Q: What does HSE06 give for orthorhombic Cd₂HgS₂Te (Imm2) (+1.5% biaxial strain in the (010) plane) (remark: without LO-TO splitting)?
A: The maximum zone-center phonon frequency (no LO-TO splitting) is 265 cm-1.

Task: estimate the r2SCAN result for orthorhombic BaSiO₃ (P2₁2₁2₁) (remark: without LO-TO splitting).
Answer: maximum zone-center phonon frequency (no LO-TO splitting) 1037 cm-1

Q: What does PBEsol give for CuInTe2 (I-42d) (-1% biaxial strain in the (110) plane)?
A: The volume is 29 Å³/atom.
When unstrained CuInTe2 (I-42d) is measured, the volume is 29.33 Å³/atom (diffraction).

Task: estimate the MACE-MPA-0 (machine-learned potential) result for trigonal RuCoPbO₆ (P312) (remark: without LO-TO splitting).
Answer: maximum zone-center phonon frequency (no LO-TO splitting) 569 cm-1

Q: What does PBEsol give for AgAuIn2S4 (I-4)?
A: The heat of formation is -0.4 eV atom⁻¹.

Task: estimate the MACE-MPA-0 (machine-learned potential) result for tetragonal Cs₄RbCuO₂Te (P4/mmm) (remark: without LO-TO splitting).
Answer: maximum zone-center phonon frequency (no LO-TO splitting) 590 cm-1

Q: What does PBEsol+D3(BJ) give for hexagonal CuAlS₂ (P6₃/mmc)?
A: The static dielectric constant κ is 10.
In the lab, CuAlS2 (I-42d) shows a static permittivity of 7.

Q: What does PET-OMAD-S (machine-learned potential) give for orthorhombic In₂STe₂ (Imm2)?
A: The modulus of rigidity (Hill average) is 13.62 GPa, the Young's modulus E in the Hill approximation is 33.65 GPa, the polycrystalline Poisson's ratio ν (Hill average) is 0.235, the polycrystalline longitudinal sound velocity is 2.696 km s⁻¹, the speed of sound (shear waves, polycrystal) is 1.587 km s⁻¹ and the Debye temperature (elastic) is 165.4 K.

Task: estimate the DD-RSH-CAM result for rhombohedral ordered Ba₀.₅Ca₀.₅Te (R3m) (on the lattice of BaSrTe2).
Answer: calculated electronic band gap 2.9 eV

Task: estimate the BEEF-vdW result for trigonal NbPt₃S₈ (P3̄m1) (remark: doubtful: it relaxed to a cell whose proportions differ from the given one's by over 8%).
Answer: volume 22 Å³/atom

Q: What does WC give for SrAuSn (P63/mmc) (remark: doubtful: it relaxed to a cell whose proportions differ from the given one's by over 8%)?
A: The lowest optical-branch frequency at the BZ center (negative for an imaginary mode) is 33.93 cm-1.

Task: estimate the LDA+U result for ilmenite-type CuVO3 (R-3).
Answer: calculated electronic band gap 1.2 eV

Task: estimate the r2SCAN result for rhombohedral ordered Mg₀.₄Hg₀.₂Zn₀.₄S (R3m).
Answer: lowest optical-branch frequency at the BZ center (negative for an imaginary mode) 23.24 cm-1, mean phonon thermal conductivity κph at a temperature of 300 K 3.684 W/(m·K), phonon thermal conductivity perpendicular to the c-axis at 300 K 5.197 W/(m·K) and orientation-averaged phonon thermal conductivity at 300 K for isotopically pure material 3.803 W/(m·K)

Q: What does HSE06 give for rhombohedral Cs₃TaSeTe₃ (R3m)?
A: The calculated direct band gap is 2.387 eV.

Q: What does r2SCAN+D3(BJ) give for monoclinic ordered MoS₀.₅SeTe₀.₅ (Pm) (+2% biaxial strain in the (001) plane)?
A: The lowest optical-branch frequency at the BZ center (negative for an imaginary mode) is 102.6 cm-1.

Task: estimate the PBEsol result for monoclinic SrPdO₃ (C2/m) (-1% biaxial strain in the (010) plane).
Answer: strain energy 1.892 meV atom⁻¹ and mean in-plane stress σ∥ (positive = tensile) -2.291 GPa